DFT results

compound  space group  case  functional  remark  result  measured
Rh4RuFeTi6  I4/mmm  -  vdW-DF-C09  -  near-Fermi-level density of states (DOS, window half-width ≈ 0.4 eV) 0.944 states/eV per atom  -
Ga3Pd2  P-3m1  -  DFT-PBEsol  -  mean atomic volume 16.1 Å³ per atom  -
SrAl2SnO6  R-3  -  HSE06+BSE  -  binding energy of the lowest Q = 0 exciton 0.760 eV; energy of the first bright exciton 5.035 eV; n(589 nm) with excitonic effects 1.772  -
MgHf3C4  Pm-3m  -  HISS  -  calculated VBM–CBM gap 0.00 eV  -
Sr3CaH8  I4/mmm  -  SevenNet-0 (machine-learned potential)  -  mean atomic volume 15.7 Å³ per atom  -
potassium dichloroiodate  R-3m  -  hybrid DFT (HSE06)  -  CBM effective mass 0.89 m_0  -
barium zirconate  I4/mcm  -  r²SCAN+D3(BJ)-ATM  -  mean atomic volume 14.8 Å³ per atom  BaZrO3 (Pm-3m): volume 14.73 Å³/atom (diffraction)
AlAu2Y  Fm-3m  -  hybrid DFT (HSE06)  -  calculated VBM–CBM gap 0.00 eV  -
monoclinic Cu2SiS3  Cc  +3.6% shear deformation between [010] and [100]  DFT (r2SCAN)  without LO-TO splitting  highest Γ-point phonon frequency 556 1/cm  -
Ti2CSi  Pmn2_1  -  DFT-PBEsol  -  room-temperature resistivity 35.0 μΩ cm  -
VW3  I4/mmm  -  DFT-PBEsol  -  mean atomic volume 15.0 Å³ per atom  -
wurtzite indium antimonide  -  ε_[0001] = -0.75%, uniaxial  DFT-PBEsol  -  calculated VBM–CBM gap 0.00 eV  unstrained InSb (zincblende, F-43m): band gap 0.17 eV (300 K)
calcium chloride  R-3m  -  r²SCAN+D3(BJ)  -  mean atomic volume 27.2 Å³ per atom  CaCl2 (Pnnm): volume 28.09 Å³/atom (diffraction)
CaSr3O4  Cmmm  -  DFT-PBEsol  -  εs 21.3  -
Mo2TiSi3  Amm2  +0.75% uniaxial strain along [010]  DFT (r2SCAN)  -  a-axis lattice constant 4.548 Å; lattice constant b 4.605 Å; cell length c 8.167 Å; D_calc 6.291 g/cc; average nearest-neighbor distance 2.623 Å; minimum first-shell distance around Mo 2.603 Å  -
MgBa3Se4  Pm-3m  -  DFT-PBEsol  -  aggregate shear-wave velocity VS 2.198 km/s; θD from elastic constants 228.4 K  -
Ag4ZrMg3  P4/mmm  -  DFT (r2SCAN)  -  room-temperature resistivity 25.2 μΩ cm  -
ZnNaCl3  R-3  -  hybrid DFT (HSE06)  -  formation energy from the elements -1.51 eV per atom  -
HgMn3S2Te2  R3m  on the lattice of HgZn3S2Te2  DFT (r2SCAN)  -  average nearest-neighbor distance 2.499 Å; mean Mn-site bond distance (CN = 4) 2.506 Å  -
InPrSe2  Amm2  -  hybrid DFT (HSE06)  -  mean atomic volume 25.5 Å³ per atom  -
ScB3N4  P-43m  -  DFT-PBEsol  -  calculated VBM–CBM gap 2.78 eV  -
In2Na2Se3Te  C2  -  MS2  doubtful: it includes the strain energy of another functional's geometry  formation energy from the elements -0.80 eV per atom  -
Al3Co2  P-3m1  -  hybrid DFT (HSE06)  without LO-TO splitting  highest Γ-point phonon frequency 385 1/cm  -
Sc3LaS4  Pm-3m  -  DFT (r2SCAN)  -  lowest Γ-point phonon frequency excluding acoustic modes (imaginary reported as negative) 95.32 1/cm  -